{"formula": "rutile HfO2", "sg": "P42/mnm", "xc": "LDA", "G_Hill [GPa]": 107.7, "E_Hill [GPa]": 281.6, "C11 [GPa]": 296.2, "C12 [GPa]": 220.0, "C13 [GPa]": 170.0, "experimental value": "HfO2 (P21/c): shear modulus 109.2 GPa (powder, sonic resonance at room temperature); HfO2 (phase not stated): Young's modulus 220 GPa"}